1. CaTiCl6 in R-3: HSE computed E_g (direct) 3.33 eV
2. Zn2GeS4 in I-42m, No. 121: r²SCAN computed E_g (direct) 2.95 eV
3. nickel titanium sulfide (NiTi2S4) in C2/m, No. 12: HSE computed E_g (direct) 0.56 eV
4. sodium barium tantalum oxide (NaBa3TaO6) in R-3c, No. 167: HSE computed E_g (direct) 4.93 eV
5. K3SbSe4 in Cmc2_1, No. 36: HSE computed E_g (direct) 2.39 eV
6. barium zinc oxide (BaZn2O3) in Immm, No. 71: HSE computed E_g (direct) 3.72 eV
7. osmium beryllium hydride (OsBe2H6) in Fm-3m, No. 225: HSE computed E_g (direct) 3.88 eV
8. LiLaSiSe4 in Ama2, No. 40: HSE computed E_g (direct) 2.68 eV
9. lithium copper bromide (LiCuBr2) in I4_1/amd, No. 141: HSE computed E_g (direct) 4.25 eV
10. hexagonal delafossite CuScO2: HSE computed E_g (direct) 3.77 eV, crystal density 4.56 g/cm³, energy above the convex hull of competing phases -14 meV atom⁻¹ [lab value: CuScO2 (3-layer polytype, R-3m): optical gap 3.88 eV (powder, UV-vis absorption spectra)]
11. La4Cu4O4Se3S in P4mm, No. 99: r²SCAN computed E_g (direct) 1.87 eV
12. TlBi2O2Cl5 in C2/m, No. 12: HSE06+D3 computed E_g (direct) 3.51 eV, crystal density 6.23 g/cm³
13. Rb2AgSbCl6 in R-3, No. 148: HSE computed E_g (direct) 3.32 eV
14. LiGaGeO4 in P4_122, No. 91: HSE computed E_g (direct) 4.85 eV
15. cobalt niobium oxide (CoNbO4) in C2/m, No. 12: HSE computed E_g (direct) 3.37 eV
16. RbAuCl3 in C2/m: HSE computed E_g (direct) 2.33 eV, crystal density 3.93 g/cm³, energy above the convex hull of competing phases -7 meV atom⁻¹
17. silver copper iodide (AgCuI2) in P3m1, No. 156: HSE computed E_g (direct) 2.50 eV
18. cesium lithium molybdenum oxide (CsLiMoO4) in F-43m, No. 216: r²SCAN computed E_g (direct) 5.06 eV [lab value: optical gap 4.2 eV (single crystal, optical absorption edge)]
19. PbHgCl6 in C2: HSE computed E_g (direct) 2.46 eV
20. rock-salt CaS in Fm-3m: HSE computed E_g (direct) 4.32 eV [lab value: smallest direct gap 5.34 eV]
21. Ca2PdH4 in I4/mmm: HSE computed E_g (direct) 1.23 eV
22. CsInHf2O6 in P-1: HSE computed E_g (direct) 5.42 eV
23. barium copper sulfide (BaCu2S2) in P4_2/m, No. 84: r²SCAN computed E_g (direct) 1.03 eV [lab value: BaCu2S2 (α, Pnma): band gap 2.3 eV]
24. AgGaP2S6 in C2, No. 5: HSE computed E_g (direct) 2.26 eV